First-principles data

formula; symmetry; system; functional; remark; result; experimental value
Ti-Os-Cd compound Ti6Os5Cd; P4/mmm; -; PBEsol; -; bulk modulus 214 GPa; -
Ba3ZrS5 (barium zirconium sulfide); P4/mmm; -; r2SCAN; -; electronic permittivity by r2SCAN 5.88; -
Mo2O3(PO4)2; Pc; -; r2SCAN+U; -; volume 14 Å³ per atom; Mo2O3(PO4)2 (Pnma): volume = 13.79 Å³/atom (diffraction)
Pd2Pb5Te2 (palladium lead telluride); R-3m; -; r2SCAN+rVV10; -; net magnetic moment 0.0 μB per atom; -
Mg-Ir-In compound MgIrIn2; Fm-3m; -; r2SCAN; -; volume 18 Å³ per atom; -
Fe2WO6 (iron tungsten oxide); P42/mnm; -; r2SCAN+U; -; net magnetic moment 0.0 μB per atom; -
Sc6N7; P-3m1; (01-14) surface; r2SCAN; -; surface energy 1.2 J/m²; -
Cu3Ag3Sn4Si6P12; R3m; -; HSE06; -; formation energy -0.2 eV per atom; -
MgTaN2; I41/amd; -; r2SCAN; -; "density 9.53 g/cm³; energy above competing phases 72 meV/atom; cohesive energy 6.10 eV/atom; states at Fermi level 0.20 per eV per atom"; -
Co2MnAl; Fm-3m; double counting: fixed, bands: r2scan, kelvin: 600; r2SCAN+DMFT at 600 K with a fixed double counting, paramagnetic, with an assumed rate for phonons; -; "resistivity at 600 K by DMFT 178 μΩ cm; paramagnet's Seebeck coefficient at 600 K by DMFT 7 μV/K"; -
Lu4Al2O9 (lutetium aluminum oxide); P21/c; -; HSE06; -; calculated band gap 5.8 eV; -
tetragonal YPO4; -; temperature: 300, grain: 20; r2SCAN; -; lattice thermal conductivity along c at 300 K by the Boltzmann equation in r2SCAN 22.51 W/(m K); thermal conductivity = 12.02 W/(m K) (polycrystal, 98% dense, 293 K, from thermal diffusivity and specific heat)
MgBeMn2Ga3AlMo3O16; P3m1; -; HSE06; -; "largest atomic moment 4.14 μB; magnetisation 0.00 T; lead of parallel spins over the best other order -9 meV per magnetic atom"; -
BeCr2O4 (beryllium chromium oxide); Fd-3m; temperature: 300; Boltzmann equation in r2SCAN+U; without scattering by spins; "mean lattice thermal conductivity in r2SCAN+U at 300 K 50.1 W/(m K); lattice thermal conductivity in its worst direction at 300 K by the Boltzmann equation in r2SCAN+U 50.09 W/(m K); ratio of the best direction's lattice thermal conductivity to the worst's at 300 K by the Boltzmann equation in r2SCAN+U 1.00"; -
Fe4Pd5; I4/mmm; -; r2SCAN; -; formation energy -0.1 eV per atom; -
CdIn2SnP4 (cadmium indium tin phosphide); I-42m; temperature: 300; Boltzmann equation in r2SCAN; -; "mean lattice thermal conductivity in r2SCAN at 300 K 27.3 W/(m K); lattice thermal conductivity in its worst direction at 300 K by the Boltzmann equation in r2SCAN 27.27 W/(m K); ratio of the best direction's lattice thermal conductivity to the worst's at 300 K by the Boltzmann equation in r2SCAN 1.01; mean width of the phonons, as a share of their frequency, at 300 K by the Boltzmann equation in r2SCAN 0.37 %; share of the lattice thermal conductivity that is tunnelling between modes at 300 K by the Boltzmann equation in r2SCAN 0.34 %"; -